Simulation summary

Q: What does HSE06 give for ordered ZnSn0.5Ge0.5N2 (#82)?
A: The lowest optical phonon at the zone centre (negative if imaginary) is 160.4 cm⁻¹.

Q: What does r2SCAN+D3(BJ) give for hexagonal gallium telluride (#194) (ε_[1-100] = +2.4%, uniaxial)?
A: The lowest optical phonon at the zone centre (negative if imaginary) is 15.59 cm⁻¹.

Q: What does HSE06 give for wurtzite boron phosphide ((11-20) biaxial strain, ε_∥ = +2.25%, ε_⊥ = 0)?
A: The theoretical smallest direct gap is 3.376 eV, the energy relative to the unstrained cell is 16.89 meV/atom and the mean in-plane stress, positive in tension is 9.914 GPa.
In the lab, BP (F-43m) shows a smallest direct gap of 4.25 eV (film, photo- and electroreflectance).

Q: What does PET-OMat-S (machine-learned potential) give for Ti4TaIr3 intermetallic (#139)?
A: The lowest optical phonon at the zone centre (negative if imaginary) is 108.2 cm⁻¹.

Task: estimate the PBEsol result for Pt6AuAs (Fm-3m).
Answer: Poisson's ratio (Hill average) 0.417, longitudinal speed of sound in a polycrystal 3.932 km/s, transverse speed of sound in a polycrystal 1.481 km/s and elastic Debye temperature 201.0 K

Q: What does r2SCAN give for SrPbHf2O6 (Imm2) (+2% uniaxial strain along [001], other dimensions held)?
A: The mean distance to the nearest neighbour is 2.173 Å, the shortest distance from Pb to its first shell of neighbours is 2.570 Å and the longest distance from Pb to its first shell of neighbours is 2.837 Å.

Q: What does HSE06 give for Mg3AuGa3Ge2 (magnesium gold gallium germanide) (#189)?
A: The volume is 18.4 Å³ per atom.

Q: What does HSE06 give for Heusler MnFe2Ga (remark: not the ground state)?
A: The density of states within about 0.2 eV of the Fermi level is 0.612 states/eV per atom, the spin polarisation near the Fermi level is -64.69 % and the largest spin moment on one atom is 4.043 μB.

Q: What does PET-OMAD-S (machine-learned potential) give for ordered Pd2Ag2Al0.5Ga0.5 (#65)?
A: The transverse speed of sound in a polycrystal is 2.077 km/s and the elastic Debye temperature is 281.0 K.

Q: What does r2SCAN give for CsBr2 (C2/m)?
A: The volume is 45.3 Å³ per atom.

Task: estimate the HSE06 result for Cr3B4 (Immm).
Answer: lowest optical phonon at the zone centre (negative if imaginary) 182.1 cm⁻¹

Task: estimate the r2SCAN result for ordered In0.5Ga0.5P0.25As0.75 (#160).
Answer: lowest optical phonon at the zone centre (negative if imaginary) 40.07 cm⁻¹, mean lattice thermal conductivity at 300 K 17.33 W/(m K), lattice thermal conductivity across the c axis at 300 K 18.16 W/(m K) and mean lattice thermal conductivity at 300 K with a single isotope of each element 17.46 W/(m K)